Within PW91, tetragonal VFeSr₂O₆ in P4/mmm is found to have a near-Fermi-level density of states (DOS, window half-width ≈ 0.2 eV) of 0.270 states/eV per atom, a spin polarisation near the Fermi level of -32.99 % and a largest local spin magnetic moment μ_spin of 2.646 Bohr magnetons.

tetragonal Al₇NiPt₂Ru₄ in P4mm (-2.4% [110] uniaxial strain, lateral dimensions fixed) was studied in MACE-MPA-0 (machine-learned potential), where its E(ε) − E(0) equals 8.625 meV/atom and its uniaxial stress σ (positive in tension) equals -8.751 GPa.

Experimentally, BaF2 (Fm-3m) has a smallest direct gap of 11.0 eV (fluorite, single crystal, Γ15-Γ1 interband transition, above exciton peak, reflection spectra). cubic BaF2 in Fm-3m was studied in HSE, where its calculated minimum direct band gap equals 8.629 eV.

trigonal SnVS₄ in P3m1 ((0001)-plane biaxial strain: -2.25%) was studied in DFT-LDA, where its calculated band-gap energy equals 0.00 eV.

Within GGA-PBEsol, trigonal WSiC₂ in P3m1 (-1.5% [112̄0] uniaxial strain, lateral dimensions fixed) is found to have a near-Fermi-level density of states (DOS, window half-width ≈ 0.4 eV) of 0.332 states/eV per atom, an E(ε) − E(0) of 3.530 meV/atom and a uniaxial stress σ (positive in tension) of -6.574 GPa.

When HgS (F-43m) is measured, the optical gap is 0.54 eV (film, absorption edge from transmission and reflection). Within HSE, beta-mercuric sulfide in F4̄3m is found to have a calculated minimum direct band gap of 0.317 eV.

Within GGA-PBEsol, monoclinic Rh₃Fe₃AsP₂ in Pm is found to have a near-Fermi-level density of states (DOS, window half-width ≈ 0.2 eV) of 0.737 states/eV per atom, a spin polarisation near the Fermi level of -77.74 % and a largest local spin magnetic moment μ_spin of 2.353 Bohr magnetons.

Within PET-MAD-S 1.6 (machine-learned potential), tetragonal Tl₂BrCl in P4/mmm is found to have a bulk modulus B0 of 22 GPa.

Mo2Cu in Fm-3m was studied in MACE-MPA-0 (machine-learned potential), where its formation enthalpy equals 0.93 eV per atom.

Within HSEsol, Li3NbS4 in P-43m is found to have a calculated minimum direct band gap of 4.055 eV.

A15 Ta3Si in Pm-3n was studied in revPBE, where its near-Fermi-level density of states (DOS, window half-width ≈ 0.2 eV) equals 1.099 states/eV per atom.

Within GGA-PBEsol, α-tin(II) pyrophosphate ((001)-plane biaxial strain: -1.5%) is found to have an E(ε) − E(0) of 2.370 meV/atom and a direction-averaged in-plane stress σip (positive for tension) of -1.326 GPa.

Within GGA-PBE, rhombohedral silver chromium disulfide in R3m ((0001)-plane biaxial strain: +2%) is found to have a net spin moment of 0.75 μB/atom.

Within PBE+D3(BJ), HfReS2Se2 in P3m1 (+1.5% biaxial strain in the (0001) plane) is found to have a cell length a of 3.482 Å, a unit-cell edge length c of 12.03 Å, a calculated density of 7.710 g/cm³, an average nearest-neighbor distance ⟨dNN⟩ of 2.523 Å, a shortest Hf nearest-neighbour distance of 2.534 Å and a first-shell Hf bond distance (max.) of 2.660 Å.

rhombohedral BiSbSTe₂ in R3m ((0001)-plane biaxial strain: +2%) was studied in PBEsol+D3(BJ), where its cell volume per atom equals 28.2 Å3/atom.

Within GGA-PBE, KY2CuS4 in Cmcm (-0.5% biaxial strain in the (001) plane) (remark: doubtful: the differences between the cells may be largely numerical noise or rounding) is found to have an electron effective mass of 0.69 mₑ.